DFT results

formula	symmetry	system	functional	remark	result	measured
LiNa2K5Si8	Pbca	-	r2SCAN	-	enthalpy of formation -0.1 eV atom⁻¹	-
NaLiMgTe2	P3m1	-	r2SCAN+rVV10	-	calculated density 3.72 g/cm3; cohesive energy E_c 3.04 eV atom⁻¹	-
Hf3SrS6	C2/m	-	r2SCAN+rVV10, for the best-conducting or the mean polarisation	-	lowest plasmon excitation energy (polarization-averaged or polarized along the best-conducting direction) 1.68 eV	-
Zr6ZnS4	Cmcm	-	r2SCAN	-	enthalpy of formation -1.3 eV atom⁻¹	-
InKSe2	Pbca	-	HSE06	-	calculated band gap 2.5 eV	InKSe2 (C2/c): band gap 2.71 eV (film, UV/visible spectroscopy)
Sr2GeI2	C2/m	(60-1) surface	r2SCAN	-	E_surf 0.3 J/m2	-
tetragonal MoFeSr2O6	I4/m	-	r2SCAN, from the optical spectrum	-	intraband plasma frequency 2.86 eV	-
MgBi2Lu6NaTe6	P3m1	-	r2SCAN	-	mean atomic volume 29 Å³/atom	-
delafossite CuRhO2	R-3m	temperature: 300	Boltzmann equation in PBEsol	-	average lattice thermal conductivity at 300 K from the Boltzmann transport equation (PBEsol) 63.14 W m⁻¹ K⁻¹; lowest directional κ_L at 300 K from the PBEsol phonon Boltzmann transport equation 60.60 W m⁻¹ K⁻¹; PBEsol-BTE phonon thermal conductivity anisotropy factor (maximum/minimum) at T = 300 K 1.06; average phonon linewidth-to-frequency ratio at 300 K from the Boltzmann transport equation with PBEsol 0.77 %; coherence fraction κ_C/κ_L at 300 K (PBEsol, BTE) 0.14 %	-
Sn3Th10O26	P2/c	-	HSE06	-	mean atomic volume 14 Å³/atom	-
In2Zn4As3I5	Pmm2	-	DD-r2SCANH with spin-orbit coupling	-	energy by which the lowest direct gap exceeds the band gap with the DD-r2SCANH functional 0.00 eV	-
CsCu3SeS2	P42/mmc	-	r2SCAN	-	enthalpy of formation -0.6 eV atom⁻¹	-
BaTiCN2F4	C2/m	-	r2SCANh	-	enthalpy of formation -2.6 eV atom⁻¹	-
Lu2O3	C2/m	-	PBE0	-	mean atomic volume 14 Å³/atom	Lu2O3 (I213): volume 14.02 Å³/atom (diffraction)
Pt7Cu	Fm-3m	(331) surface	r2SCAN	-	E_surf 2.0 J/m2	-
GaAgGe2P4	I-42m	-	r2SCAN	-	calculated density 4.49 g/cm3; formation energy with respect to competing phases 49 meV/atom; cohesive energy E_c 3.49 eV atom⁻¹	-
SnBiAgS3	P3m1	-	r2SCAN+rVV10	-	shear modulus μ 15 GPa; Young's modulus 42 GPa	-
FeAlO4H2	Pmn2_1	temperature: 300	r2SCAN+rVV10	without scattering by spins	largest eigenvalue of κ_lat (r2SCAN, phonon BTE, T = 300 K) 28.06 W m⁻¹ K⁻¹; isotopically pure average lattice thermal conductivity at 300 K (r2SCAN, BTE) 18.27 W m⁻¹ K⁻¹; phononic thermal conductivity κ_ph parallel to the crystallographic a axis at 300 K from the BTE at the r2SCAN level 28.06 W m⁻¹ K⁻¹; κ_L along b at 300 K (r2SCAN, phonon BTE) 5.36 W m⁻¹ K⁻¹; r2SCAN BTE lattice thermal conductivity along c at 300 K 21.22 W m⁻¹ K⁻¹	-
Re4Ge2Si5	P-4c2	-	r2SCAN	with spin-orbit coupling	formation energy with respect to competing phases 55 meV/atom	-
Mg3Pb2Sr2Tl2Ge4Se16	I-42d	temperature: 300	Boltzmann equation in r2SCAN	-	r2SCAN BTE lattice thermal conductivity at 300 K, averaged over x, y and z 0.35 W m⁻¹ K⁻¹; lowest directional κ_L at 300 K (r2SCAN, phonon BTE) 0.33 W m⁻¹ K⁻¹; lattice thermal conductivity anisotropy ratio κ_max/κ_min at 300 K (BTE, r2SCAN) 1.08; mean phonon Γ/ω (r2SCAN, 300 K) 4.6 %; wave-like tunneling fraction of the lattice thermal conductivity at 300 K calculated with r2SCAN 59 %	-
MgTe3	P2_1/m	-	HSEsol	-	net spin moment 0.0 Bohr magnetons per atom	-
chalcopyrite BeGeAs2	-	-	r2SCAN+rVV10	-	enthalpy of formation -0.2 eV atom⁻¹	-
HgCd2SeS2	Imm2	-	r2SCAN+rVV10	-	mean atomic volume 26 Å³/atom	-
Cu2SbTeSe2	Imm2	-	r2SCAN	-	calculated density 5.79 g/cm3; formation energy with respect to competing phases 87 meV/atom; cohesive energy E_c 3.05 eV atom⁻¹; density of states at the Fermi energy 0.59 per eV per atom	-